Simulation summary

DFT-HSE06 run on yttrium scandium nitride (YScN2) in R-3m, (10-10) slab, 3.8 Å thick finished: calculated minimum direct band gap = 2.797 eV
DFT-HSE06 run on In2SbBi in I-42d, (110) slab, 9.4 Å thick finished: calculated minimum direct band gap = 0.897 eV
DFT-HSE06 run on Rh-Bi compound RhBi2 in P21/c, (010) slab, 6.8 Å thick finished: calculated minimum direct band gap = 0.343 eV
r2SCAN+D3(BJ) run on In2GaP2Sb in Imm2 finished: calculated minimum direct band gap = 0.815 eV
DFT-PBEsol run on SrSiAs2, (110) surface slab, ca. 10 Å thick, in the ordered crystal's own setting finished: calculated minimum direct band gap = 1.295 eV
r2SCAN+D3(BJ)-ATM run on copper zinc iodide (Cu2ZnI4) in I-42m, (101) slab, 15.9 Å thick finished: calculated minimum direct band gap = 2.427 eV; vs experimental value: Cu2ZnI4 (I-42m): band gap 3.1 eV (film, optical absorption)
DFT (LDA) run on calcium hafnium oxide (Ca2Hf3O8) in C2/m, (100) slab, 10.5 Å thick finished: calculated minimum direct band gap = 3.792 eV
DFT-HSE06 run on ordered Sr0.5Ca0.5CuAs in P-3m1 finished: calculated minimum direct band gap = 1.036 eV
HSEsol run on InAs (indium monoarsenide) in P42/mnm, (001) slab, 10.8 Å thick finished: calculated minimum direct band gap = 0.809 eV; vs experimental value: bulk InAs (F-43m): band gap 0.36 eV
DFT-HSE06 run on CoVO4 in C2/m, (001) surface, 17.8 Å film finished: calculated minimum direct band gap = 2.630 eV
MVS run on GeSe in R-3m, sheet, 2 layers finished: calculated minimum direct band gap = 1.145 eV; vs experimental value: GeSe (Pnma): smallest direct gap 1.52 eV (nanostructure, 4 layers, diffuse reflectance)
HSE06+D3(BJ) run on LaAuSTe in R-3m, atomically thin sheet, 1 monolayer (remark: doubtful) finished: calculated minimum direct band gap = 0.479 eV
HISS run on In4AlP2Sb3 in Cm finished: calculated minimum direct band gap = 0.879 eV
DFT-HSE06 run on AcCN2F in P21/m, (010) slab, 6.2 Å thick finished: calculated minimum direct band gap = 4.593 eV
r2SCAN+D3(BJ)-ATM run on ScCuOS in P4/nmm finished: calculated minimum direct band gap = 1.940 eV
DFT-r2SCAN run on BiSb3Te6 in P21/m, (010) surface, 6.4 Å film finished: calculated minimum direct band gap = 0.256 eV; vs experimental value: bulk BiSb3Te6 (alloy, R-3m): band gap 0.17 eV (FTIR absorption edge)
GW (G0W0 from PBE) run on MgZn2S3 in Cmc21, (100) surface, 5.8 Å film finished: calculated minimum direct band gap = 5.260 eV
HISS run on barium thorium silver selenide (Ba2ThAg2Se5) in C2/m finished: calculated minimum direct band gap = 2.305 eV, hole effective mass (harmonic mean over directions) = 0.532 mₑ
TM run on CsZnAs in C2/m, (010) surface, 10.4 Å film finished: calculated minimum direct band gap = 1.236 eV
DFT-r2SCAN run on potassium lutetium oxide (KLuO2) in P63/mmc finished: calculated minimum direct band gap = 4.265 eV
DFT-HSE06 run on ordered MgS0.2Se0.8 in Immm, (010) slab, 8.1 Å thick finished: calculated minimum direct band gap = 3.096 eV
DFT (LDA) run on InSbS3 in C2/m finished: calculated minimum direct band gap = 1.133 eV
DFT-r2SCAN run on francium cadmium iodide (FrCdI3) in C2/m, (001) slab, 6.1 Å thick finished: calculated minimum direct band gap = 3.823 eV
DFT-HSE06 run on Pb2HgO2Cl2 in C2/m finished: calculated minimum direct band gap = 3.356 eV
r2SCAN+D3(BJ) run on K3Cl2I in P-3m1, (11-20) slab, 9.2 Å thick finished: calculated minimum direct band gap = 4.359 eV
HSE06+D3(BJ) run on Bi2Sb4Se3Te6 in Cm, atomically thin sheet, 2 ML finished: calculated minimum direct band gap = 0.831 eV, hole effective mass (harmonic mean over directions) = 0.478 mₑ
HISS+SOC run on CdHg2SeTe2 in Cmc21, (100) surface, 13.5 Å film finished: calculated minimum direct band gap = 1.415 eV
DFT-HSE06 run on Cd4HgTe5 in I-4m2, (100) surface, 6.9 Å film finished: calculated minimum direct band gap = 1.953 eV; vs experimental value: bulk Cd4HgTe5 (alloy, F-43m): band gap 1.05 eV (300 K, optical transmission)
DFT-HSE06 run on MgCdZnTe3 in Imm2, (010) surface, 4.5 Å film finished: calculated minimum direct band gap = 2.998 eV
DFT-HSE06 run on ordered In0.75Ga0.25P0.5Sb0.5 in R3m, (11-20) slab, 10.8 Å thick finished: calculated minimum direct band gap = 1.395 eV
DFT-PBEsol run on sodium thallium arsenide (Na2TlAs) in P21/m, (010) slab, 4.5 Å thick finished: calculated minimum direct band gap = 0.539 eV
vdW-DF2 run on BNbO4 in F-43m, (110) slab, 13.4 Å thick finished: calculated minimum direct band gap = 1.742 eV